{"formula": "LiSrP", "sg": "P-6m2", "xc": "r²SCAN", "V/N [Å³/atom]": 22.5}
{"formula": "LaYH4", "sg": "P4/nmm", "case": "2 + 2 superlattice", "xc": "SevenNet-l3i5 (machine-learned potential)", "GH [GPa]": 26.23, "Hill-averaged Young's modulus [GPa]": 70.47, "isotropic Poisson ratio (VRH)": 0.343, "longitudinal sound speed in the polycrystalline material [km/s]": 4.784, "transverse acoustic velocity vT in polycrystalline form [km/s]": 2.337, "θD from the mean sound velocity [K]": 329.4}
{"formula": "Pb3SnS2Se2", "sg": "Cmmm", "xc": "HSE06", "V/N [Å³/atom]": 27.5}
{"formula": "RbLiWO4", "sg": "I-4", "case": "same cell size and shape as CsLiWO4", "xc": "rSCAN", "computed band gap [eV]": 5.08}
{"formula": "YZrCu2Al2", "sg": "P-6m2", "xc": "HSE06", "compression modulus [GPa]": 92}
{"formula": "Pb2Se3S", "sg": "Pm", "xc": "r²SCAN", "remark": "doubtful: the cell and its end members may not have kept one structure", "excess enthalpy over a mechanical mixture of Pnnm PbSe2 and Pnnm PbS2 [meV atom⁻¹]": 2.470}
{"formula": "ZnGa2GeN4", "sg": "I-42m", "case": "on the lattice of ZnAl2GeN4", "xc": "HSE06", "computed smallest direct gap [eV]": 3.327, "experiment": "unstrained ZnGa2GeN4 (alloy, P63mc): band gap = 3.02 eV"}
{"formula": "Ru3Zn", "sg": "P4/mmm", "xc": "MACE-MPA-0 (machine-learned potential)", "remark": "without LO-TO splitting", "ω_max(Γ) [cm^-1]": 209}
{"formula": "Lu3Zr", "sg": "Pm-3m", "xc": "GGA-PBEsol", "V/N [Å³/atom]": 25.5}
{"formula": "ZnCd2C3N6", "sg": "C2/m", "case": "+2% biaxial (010) strain at constant perpendicular cell length", "xc": "r²SCAN+D3(BJ)-ATM", "lowest ω_opt(Γ) (< 0 if imaginary) [cm^-1]": 83.00, "one-third of the trace of the high-frequency dielectric tensor": 4.252, "mean long-wavelength refractive index": 2.062}
{"formula": "iron(III) tantalate (FeTaO4)", "sg": "I-4m2", "case": "(001)-plane biaxial strain: -1.2%", "xc": "r²SCAN+rVV10", "remark": "doubtful: the result may have an error that comes from the set-up or the analysis", "maximum site-projected spin moment [μ_B]": 3.929, "experiment": "unstrained FeTaO4 (P42/mnm): ordered moment = 2.96 μB (for Fe, 77 K)"}
{"formula": "Sc3SbS3", "sg": "Cm", "xc": "r²SCAN", "enthalpy of formation [eV per atom]": -1.51}